When GaAlAsSb (Pmm2) is calculated with r2SCAN meta-GGA (remark: doubtful: it includes the strain energy of another functional's geometry), the formation energy is -0.35 eV per atom.

We ran GGA-PBEsol on tetragonal ScGeSbTe$_{4}$ (I$\bar{4}$m2) and found that its formation energy is -0.35 eV per atom.

When trigonal ordered Ga$_{0.5}$Al$_{0.5}$P (P3m1) is calculated with r2SCAN meta-GGA, the density is 3.224 g/cm³, the mean distance to the nearest neighbour is 2.364 Å, the lattice constant a is 3.855 Å, the lattice constant c is 6.348 Å and the mean distance from the P site to its 4 nearest neighbours is 2.367 Å.

When orthorhombic FeCoPtNi (Pmmm) is calculated with GGA-PBEsol, the density of states within about 0.2 eV of the Fermi level is 0.732 states/eV per atom, the mean Fermi velocity is 3.661 10⁵ m/s, the spin polarisation near the Fermi level is -47.53 % and the largest spin moment on one atom is 2.894 μB.

When orthorhombic HfGeO$_{4}$ (Cmmm) is calculated with GW (G₀W₀@PBE), the calculated band gap is 2.99 eV.

We ran r2SCAN meta-GGA on rhombohedral RbZn$_{2}$BO$_{3}$Br$_{2}$ (R32) and found that its hole mass (harmonic mean over directions) is 2.122 m_e.

We ran GGA-PBE on LiNaO2 (P4/mmm) and found that its volume is 11.6 Å³ per atom.

When L12 MnPt$_{3}$ (Pm$\bar{3}$m) (at a pressure of 12 GPa) is calculated with DFT-LDA, the magnetic moment is 1.00 μB per atom. Measurements on MnPt3 (Pm-3m) find a net moment of 1.01 μB/atom (give or take 0.08, on a bulk sample).

When face-centered cubic Ni (without spin polarization) is calculated with r2SCAN meta-GGA (remark: doubtful), the density of states within about 0.4 eV of the Fermi level is 2.046 states/eV per atom.

When monoclinic V$_{2}$PtNiSi$_{4}$ (Pm) is calculated with GGA-PBE, the density of states within about 0.2 eV of the Fermi level is 0.389 states/eV per atom.

We ran GGA-PBE on HfZr3O8 (Pm) (+2.4% biaxial strain in the (001) plane) and found that its hole mass (harmonic mean over directions) is 3.052 m_e.

We ran r²SCAN+D3(BJ) on a sheet of NaGaSSe and found that its density of states within about 0.2 eV of the Fermi level is 1.140 states/eV per atom.

When orthorhombic ordered Ge$_{0.0625}$Si$_{0.9375}$ (Amm2) is calculated with PET-OMAD-S (machine-learned potential), the volume is 20.2 Å³ per atom.

When monoclinic ordered MoVS$_{3.5}$Se$_{0.5}$ (Pm) (uniaxially strained by -2% along [001]) is calculated with r²SCAN+rVV10, the magnetic moment is 0.15 μB per atom.

When cubic Na$_{3}$As (Fm$\bar{3}$m) is calculated with r2SCAN meta-GGA (remark: without LO-TO splitting), the highest zone-center phonon is 186 cm⁻¹.

When monoclinic VHf$_{2}$TaO$_{8}$ (P2/m) is calculated with SevenNet-l3i5 (machine-learned potential), the lowest optical phonon at the zone centre (negative if imaginary) is -93.61 cm⁻¹.